A 2D sheet of cadmium zinc bromide (CdZnBr4) was studied in rSCAN, where its electron affinity equals 3.52 eV.
Within GGA-PBEsol, SnTa2CGe2 (space group I-4m2, #119) (remark: doubtful) is found to have a density of states within about 0.2 eV of the Fermi level of 0.600 states/eV per atom.
Within GGA-PBE, iron gallium telluride (FeGa2Te4) (space group P-42m, #111) (+2% (001) biaxial strain, out-of-plane dimension fixed) is found to have a computed band gap of 0.00 eV.
Within GGA-PBE, yttrium aluminum oxide (YAlO3) (space group R-3c, #167) (remark: doubtful: it includes the strain energy of another functional's geometry) is found to have an energy of formation of -3.26 eV/atom. As measured, YAlO3 (perovskite, Pnma) has a formation enthalpy of -1813.4 kJ/mol (298 K).
LaTiO2S (space group P4/mmm, #123) (at a pressure of 4 GPa) was studied in GGA-PBE, where its lattice constant a equals 3.973 Å, its lattice constant c equals 4.722 Å, its density equals 5.590 g/cm³, its mean distance to the nearest neighbour equals 2.226 Å, its shortest distance from La to its first shell of neighbours equals 2.809 Å and its longest distance from La to its first shell of neighbours equals 3.085 Å.
RuNiGeSi (space group P4mm, #99) was studied in GGA-PBEsol, where its energy of formation equals -0.36 eV/atom.
Within GGA-PBE, cubic BaCl2 (space group Fm-3m) (-1.5% uniaxial strain along [001]) is found to have a static permittivity of 8.2. Measurements on unstrained BaCl2 (Pnma) find a static permittivity of 11.4 (298 K, at 60 MHz).
Within Stillinger-Weber (force field), cadmium mercury zinc sulfide (Cd3HgZn2S6) (space group Cm, #8) (+1.2% uniaxial deformation along [100]) is found to have an energy relative to the unstrained cell of 0.812 meV/atom and a uniaxial stress, positive in tension of 0.973 GPa.
Within GW (G₀W₀@PBE), tin platinum sulfide (SnPtS4) (space group P2/m, #10) (+2% (001) biaxial strain, out-of-plane dimension fixed) is found to have a computed smallest direct gap of 1.939 eV.
Within GGA-PBEsol, barium calcium tin oxide (BaCaSn2O6) (space group P4/mmm, #123) is found to have a volume of 13.5 Å³/atom.
Within GGA-PBE, intermetallic MoAl5 (space group P6322, #182) is found to have a lattice constant a of 4.912 Å, a lattice constant c of 8.886 Å, a density of 4.129 g/cm³ and a mean distance to the nearest neighbour of 2.756 Å. Experiment gives it a = 4.912, c = 8.86 Å (diffraction). Experiment gives MoAl5 (phase not stated) a density of 3.981 g/cm³ (X-ray).
Within GGA-PBE, Ge2SiC (space group R3m, #160) is found to have a lattice constant a of 3.492 Å, a lattice constant c of 18.48 Å, a density of 4.732 g/cm³, a mean distance to the nearest neighbour of 2.128 Å, a shortest distance from Ge to its first shell of neighbours of 2.041 Å and a longest distance from Ge to its first shell of neighbours of 2.403 Å.
Within GGA-PBEsol, Ge2BiSb3Te8 (space group Cm) (+1.5% uniaxial strain along [010]) is found to have a computed band gap of 0.00 eV.
Within HSE06@PBE, NaCl-type SrSe (at a pressure of 1 GPa) is found to have a computed band gap of 3.11 eV. Measurements on SrSe (NaCl structure, Fm-3m) at ambient pressure find a band gap of 3.81 eV (2 K, indirect, X-Gamma).
Within PBE+U, intermetallic GdLaCo4Ni6 (space group Pmmm, #47) is found to have a lattice constant a of 3.986 Å, a lattice constant b of 4.816 Å and a lattice constant c of 8.823 Å.
Within MACE-MPA-0 (machine-learned potential), Pb3C2Ge (space group Cm, #8) (remark: without LO-TO splitting) is found to have a top optical phonon of 416 cm-1.
h-ScN (space group P63/mmc, #194) was studied in GGA-PBEsol, where its bulk modulus equals 172 GPa. When ScN (Fm-3m) is measured, the bulk modulus is 221 GPa (powder, synchrotron XRD in a diamond anvil cell to 53.9 GPa).
Sb2GeO5 (space group Cmc21) was studied in GGA-PBEsol, where its longest distance from O to its first shell of neighbours equals 2.300 Å.
intermetallic W2Mo (space group P-3m1, #164) was studied in GGA-PBE, where its density of states within about 0.2 eV of the Fermi level equals 0.490 states/eV per atom and its mean Fermi velocity equals 7.863 10⁵ m/s.
Within GGA-PBEsol, monoclinic Ga2O3 ((001) biaxial strain, ε = +2.4%) is found to have a longest distance from O to its first shell of neighbours of 2.109 Å and a strain normal to the (001) plane of -1.420 %.
SnGe3O8 (space group C2/m, #12) (+0.5% uniaxial deformation along [001]) was studied in HSE06@PBE (remark: doubtful: the cell may not be fully relaxed), where its computed smallest direct gap equals 3.395 eV.
Within HSEsol, cubic perovskite BaRuO3 (space group Pm-3m) (at 6 GPa) is found to have a computed band gap of 0.00 eV.
Na2TaNbO6 (space group P4mm) was studied in r2SCAN meta-GGA, where its computed smallest direct gap equals 2.955 eV.
La4PdCoO8 (space group C2/m) was studied in r2SCAN meta-GGA, where its density of states within about 0.4 eV of the Fermi level equals 0.103 states/eV per atom, its spin polarisation near the Fermi level equals -22.79 % and its largest spin moment on one atom equals 2.377 μB.
Within r2SCAN+D3(BJ), W2V2S5Te3 (space group Cm, #8) ((100) biaxial strain, ε = -1.2%) (remark: doubtful) is found to have a density of states within about 0.4 eV of the Fermi level of 0.441 states/eV per atom.
beryllium magnesium oxide (BeMg2O3) (space group Imm2, #44) was studied in GGA-PBE, where its mean electron mass equals 0.37 m_e.
indium gallium aluminum sulfide (InGaAl2S6) (space group R3, #146) was studied in SCAN (remark: doubtful), where its mean electron mass equals 0.20 m_e.
A 2D sheet of tin zinc sulfide (SnZnS2) was studied in r2SCAN meta-GGA (remark: doubtful), where its electron affinity equals 4.71 eV.
Within GGA-PBEsol, intermetallic FeCo2Cu (space group P4/mmm, #123) is found to have a net moment of 1.48 μB/atom.
Within PET-MAD-S 1.6 (machine-learned potential), intermetallic Ru3Al (space group Immm, #71) is found to have a volume of 13.5 Å³/atom.
potassium lithium selenide (KLiSe2) (space group P63/mmc, #194) was studied in DFT-LDA, where its computed smallest direct gap equals 0.822 eV.
AgMnP2O7 (space group P21) was studied in r2SCAN meta-GGA, where its net moment equals 0.36 μB/atom.